Crystal; Symmetry; Method; V/N [Å³/atom]; experiment
ZnMnVO4; Imma, #74; r²SCAN+U; 11; -
lutetium hafnate; Cm, #8; DFT-PBE; 13; -
cesium lead trichloride; R-3, #148; r²SCAN+rVV10; 37; CsPbCl3 (Pm-3m): volume = 35.22 Å³/atom (diffraction)
chalcopyrite-type zinc silicon phosphide; -; DFT-r2SCAN; 19; -